Simulation summary

With HSE06+BSE, we obtain for Ag$_{2}$AlF$_{5}$ (Immm) a binding energy of the lowest direct exciton of 1.544 eV and an energy of the lowest bright exciton of 2.833 eV. Calculations on CH$_{4}$ (I$\bar{4}$3m) (at a pressure of 1.5 GPa) with HSE06+BSE yield a binding energy of the lowest direct exciton of 1.660 eV, an energy of the lowest bright exciton of 8.135 eV and a refractive index at 589 nm with excitons of 1.600. As measured, Xe (fcc, Fm-3m) at ambient pressure has an exciton binding energy of 1.02 eV (Wannier series Rydberg, fitted for n >= 2). As measured, Xe (solid, Fm-3m) at ambient pressure has a refractive index of 1.443 (at 546.1 nm, solid at the triple point). With HSE06+BSE, we obtain for Xe (P6$_{3}$/mmc) (at a pressure of 1.5 GPa) a binding energy of the lowest direct exciton of 0.893 eV, an energy of the lowest bright exciton of 6.594 eV and a refractive index at 589 nm with excitons of 1.772. As measured, Si3N4 (β, P63/m) has a refractive index of 2.05 (at 589 nm, least principal value, depends strongly on additives or impurities). As measured, unstrained Si3N4 (γ (spinel type), Fd-3m) has an exciton binding energy of 0.6 eV. With HSE06+BSE, we obtain for beta-Si3N4 (P63/m) (+1.12% shear strain between [0001] and [1-100]) a binding energy of the lowest direct exciton of 0.441 eV and a refractive index at 589 nm with excitons of 2.057. When Al2O3 (R-3c) is measured, the exciton binding is 0.13 eV (from a model of the critical points, by vacuum ultraviolet spectroscopy). When Al2O3 (sapphire, R-3c) is measured, the refractive index is 1.76 (birefringent). With HSE06+BSE, we obtain for Al$_{2}$O$_{3}$ (R3m) a binding energy of the lowest direct exciton of 0.513 eV, an energy of the lowest bright exciton of 5.527 eV and a refractive index at 589 nm with excitons of 1.765. With HSE06+BSE, we obtain for Mg$_{5}$ZnO$_{6}$ (P$\bar{3}$m1) a binding energy of the lowest direct exciton of 0.684 eV and a refractive index at 589 nm with excitons of 1.889. In the lab, CaC2 (tetragonal, I4/mmm) shows a refractive index of 1.75 (at 589 nm, single value). Calculations on CaC2 (P42/mnm) with HSE06+BSE yield a binding energy of the lowest direct exciton of 0.512 eV and a refractive index at 589 nm with excitons of 2.008. With HSE06+BSE, we obtain for LiTaF$_{6}$ (Fm$\bar{3}$m) a binding energy of the lowest direct exciton of 4.060 eV, an energy of the lowest bright exciton of 5.195 eV and a refractive index at 589 nm with excitons of 1.511. With HSE06+BSE, we obtain for C$_{2}$HgN$_{2}$S$_{2}$ (C2/m) (at a pressure of 2 GPa) a binding energy of the lowest direct exciton of 0.833 eV and a refractive index at 589 nm with excitons of 2.258. With G0W0+BSE, we obtain for rhombohedral CsZn₂BO₃Cl₂ (#155) ((0001)-plane biaxial strain: -1.5%) a binding energy of the lowest direct exciton of 1.057 eV, an energy of the lowest bright exciton of 6.153 eV and a refractive index at 589 nm with excitons of 1.603. Calculations on Mg$_{2}$S$_{3}$O (P2$_{1}$) with HSE06+BSE yield a binding energy of the lowest direct exciton of 0.595 eV. Calculations on Ba2H2O2ClBr (P3m1) (on the lattice of Sr2H2O2ClBr) with HSE06+BSE yield a binding energy of the lowest direct exciton of 0.895 eV and a refractive index at 589 nm with excitons of 1.917. Calculations on CsRbGe2F6 (Pm) with G0W0+BSE yield a binding energy of the lowest direct exciton of 1.658 eV, an energy of the lowest bright exciton of 4.766 eV and a refractive index at 589 nm with excitons of 1.585. With HSE06+BSE, we obtain for MgLiVO$_{4}$ (Cmcm) a binding energy of the lowest direct exciton of 2.082 eV, an energy of the lowest bright exciton of 3.476 eV and a refractive index at 589 nm with excitons of 1.973. With HSE06+BSE, we obtain for RbMgSbI$_{6}$ (P312) a binding energy of the lowest direct exciton of 0.707 eV and an energy of the lowest bright exciton of 2.489 eV. Calculations on AlSeCl (P$\bar{1}$) with HSE06+BSE yield a binding energy of the lowest direct exciton of 0.819 eV and a refractive index at 589 nm with excitons of 2.127. Calculations on Lu$_{2}$TiO$_{5}$ (Cmcm) with HSE06+BSE (remark: doubtful) yield a binding energy of the lowest direct exciton of 0.929 eV, an energy of the lowest bright exciton of 3.975 eV and a refractive index at 589 nm with excitons of 2.119. Calculations on Ba$_{2}$YAsO$_{6}$ (Fm$\bar{3}$m) with G0W0+BSE yield a binding energy of the lowest direct exciton of 0.558 eV and a refractive index at 589 nm with excitons of 2.033. Calculations on ordered Sr$_{0.5}$Ca$_{0.5}$MoO$_{4}$ (I$\bar{4}$) with G0W0+BSE yield a binding energy of the lowest direct exciton of 1.647 eV, an energy of the lowest bright exciton of 4.539 eV and a refractive index at 589 nm with excitons of 1.965. Calculations on AgBaIrH$_{6}$ (F$\bar{4}$3m) with HSE06+BSE yield a binding energy of the lowest direct exciton of 0.571 eV and a refractive index at 589 nm with excitons of 2.430. Calculations on LiTlGeF$_{6}$ (P312) with HSE06+BSE yield a binding energy of the lowest direct exciton of 1.524 eV, an energy of the lowest bright exciton of 4.916 eV and a refractive index at 589 nm with excitons of 1.681. Calculations on KZrF$_{5}$ (Immm) (-1.5% biaxial strain in (001), no Poisson relaxation) with HSE06+BSE yield a binding energy of the lowest direct exciton of 3.572 eV, an energy of the lowest bright exciton of 6.844 eV and a refractive index at 589 nm with excitons of 1.455. With HSE06+BSE, we obtain for CsAgHfF$_{6}$ (P312) a binding energy of the lowest direct exciton of 3.221 eV. Calculations on Sr$_{2}$Ag$_{2}$AsPO$_{8}$ (Amm2) with HSE06+BSE yield a binding energy of the lowest direct exciton of 0.878 eV and a refractive index at 589 nm with excitons of 1.866.